Calculated properties

Task: estimate the r2SCAN result for Na2LiTlF6 in Fm-3m.
Answer: atomic volume 13.8 A^3/atom

Experimentally, Zr2Ni (I4/mcm) at ambient pressure has a volume of 18.32 Å³/atom (diffraction).
Task: estimate the PW91 result for Zr2Ni in I4/mcm (under 4.5 GPa).
Answer: atomic volume 17.8 A^3/atom